Computed values

crystal & symmetry & system & method & remark & result & experiment \\
\hline
15R-ZnS & R3m & - & Stillinger-Weber (force field) & - & volume 19.7 Å³ per atom & volume 19.85 Å³/atom (15-layer polytype, diffraction) \\
KAg2Cl3 & Immm & at the lattice parameters of KNa2Cl3 & r2SCAN & without LO-TO splitting & highest zone-center phonon 224 cm⁻¹ & - \\
NaLiAl2O4 & C2/m & +2.4% [001]/[010] shear strain & r2SCAN & - & calculated smallest direct gap 6.513 eV & - \\
WMo2 & Fmmm & under uniaxial strain of +1% in the [010] direction & EAM (force field) & - & volume 15.8 Å³ per atom & - \\
RuRhAl2 & P4/mmm & - & MACE-MPA-0 (machine-learned potential) & without LO-TO splitting & highest zone-center phonon 327 cm⁻¹ & - \\
HgCdSTe & R3m & ε_biax = -0.75% in the (10-10) plane & PBEsol & - & energy relative to the unstrained cell 0.686 meV/atom; mean in-plane stress, positive in tension -0.487 GPa & - \\
Ti2SiGeO8 & Imm2 & ε_biax = -2% in the (001) plane & r2SCAN & - & volume 9.3 Å³ per atom & - \\
MoNbSe4 & P-6m2 & - & PBE+D3(BJ) & - & density 6.873 g/cm³; mean distance to the nearest neighbour 2.558 Å; lattice constant a 3.347 Å; lattice constant c 12.57 Å; mean distance from the Nb site to its 6 nearest neighbours 2.578 Å & - \\
CdZnS2 & R3m & -3% biaxial strain in the (0001) plane & PET-OMAD-S (machine-learned potential) & - & volume 21.1 Å³ per atom & - \\
tetradymite-type Sb2SeTe2 & R-3m & ε_biax = +1.6% in the (0001) plane & rev-vdW-DF2 & - & lowest optical phonon at the zone centre (negative if imaginary) 45.30 cm⁻¹ & - \\
Ga2InP2Sb & P3m1 & - & PET-OMAD-S (machine-learned potential) & - & shear modulus (Hill average) 29.31 GPa; Young's modulus (Hill average) 75.98 GPa; elastic constant C11 105.3 GPa; elastic constant C12 41.30 GPa; elastic constant C13 35.86 GPa; elastic constant C33 122.8 GPa & - \\
Mn7CoO12 & R-3 & - & r2SCAN & - & largest spin moment on one atom 3.830 μB & - \\
AgCu5Sn2 & Pm & - & PBE & doubtful: it includes the strain energy of another functional's geometry & formation energy 0.08 eV per atom & - \\
zinc-blende GaBi & - & ε_biax = -3% in the (110) plane & RPBE & - & volume 34.1 Å³ per atom & - \\
Mo2Nb2Se3Te5 & - & two-dimensional crystal & PBE & doubtful & work function 4.69 eV & - \\
In2SeS & - & two-dimensional crystal & r2SCAN & - & electron effective mass 0.23 electron masses & - \\
ZrSiGe2 & P-4m2 & - & r2SCAN & - & density of states within about 0.4 eV of the Fermi level 0.359 states/eV per atom & - \\
NaInClI & R3m & under 2 GPa pressure & PBE & - & volume 30.4 Å³ per atom & - \\
GeSi2N4 & Pm & under 4.5 GPa pressure & PBEsol & - & electron effective mass 0.43 electron masses & - \\
CdHgSe2 & R3m & - & PET-OMat-S (machine-learned potential) & - & bulk modulus 43 GPa & - \\
SnSiGe2 & R3m & +2.4% uniaxial strain along [0001], other dimensions held & PBEsol & - & density of states within about 0.2 eV of the Fermi level 0.075 states/eV per atom; energy relative to the unstrained cell 5.857 meV/atom; uniaxial stress, positive in tension 2.973 GPa & - \\
Fe4STe3 & I4mm & under 12 GPa pressure & PBE+D3(BJ) & - & change in volume -13.39 % & - \\
Ba2BiTaO6 & Fm-3m & - & MACE-MPA-0 (machine-learned potential) & - & formation energy -2.68 eV per atom & - \\
Sr2ZnN2 & I4/mmm & ε_biax = +2% in the (100) plane & LDA & - & electron effective mass 0.31 electron masses & - \\